Calculated properties

Li3Ni4NbO8 in C2/m; PBE+U; formation energy -1.93 eV per atom
In3GaTeSe3 in P3m1; PET-MAD-S 1.6+D3(BJ) (machine-learned potential); elastic constant C44 8.73 GPa
GeBi2Te4 in R-3m, +1% biaxial strain in the (0001) plane; rev-vdW-DF2; volume 32.8 Å³ per atom; vs expt.: unstrained GeBi2Te4 (R-3m): volume = 29.61 Å³/atom (diffraction)
tetragonal SrSnO3; DFT-PBEsol; volume 13.2 Å³ per atom; vs expt.: SrSnO3 (Pnma): volume = 13.13 Å³/atom (diffraction)
LaAsO4 in I41/amd, at 8 GPa; PET-OMat-S+D3(BJ) (machine-learned potential) (remark: without LO-TO splitting); highest zone-center phonon 877 cm⁻¹
BaZn2PAs in P3m1; HSE06@PBE; theoretical smallest direct gap 1.243 eV
HfTi2O6 in C222; PBE0; theoretical band gap 6.07 eV
MoW2S9 in Cmmm, under an applied pressure of 2 GPa; MACE-MPA-0 (machine-learned potential); volume 25.8 Å³ per atom
ordered Al0.5In0.5N in R-3m, at the lattice parameters of ScInN2; DFT-PBEsol (remark: doubtful); mean electronic relative permittivity 9.160; long-wavelength refractive index (mean over directions) 3.027
ZrV2 in I4/mmm; DFT-PBEsol; volume 16.1 Å³ per atom; vs expt.: ZrV2 (Fd-3m): volume = 17.09 Å³/atom (diffraction)
ordered Hf0.5Ti0.5Ge in R-3m; PET-OMAD-S (machine-learned potential); lowest optical phonon at the zone centre (negative if imaginary) 151.9 cm⁻¹
MgLu in Pm-3m, at the lattice parameters of MgY; CHGNet 0.3.0 (machine-learned potential); bulk modulus 41 GPa
BaSrTi2O6 in P4/mmm, ε_biax = -1.2% in the (100) plane; rigid-ion Morse (force field); energy relative to the unstrained cell 2.627 meV/atom; mean in-plane stress, positive in tension -2.881 GPa
HfO2 in P42/nmc, -1% biaxial strain in the (001) plane; HSE06@PBE; theoretical smallest direct gap 6.591 eV; vs expt.: unstrained HfO2 (phase not stated): smallest direct gap = 5.9 eV
Cu4S2TeSe in P-6m2; MACE-MPA-0 (machine-learned potential); formation energy -0.05 eV per atom
SnSi2O6 in C2; WC; shear modulus (Hill average) 20.62 GPa; Young's modulus (Hill average) 52.66 GPa; transverse speed of sound in a polycrystal 2.347 km/s; elastic Debye temperature 328.0 K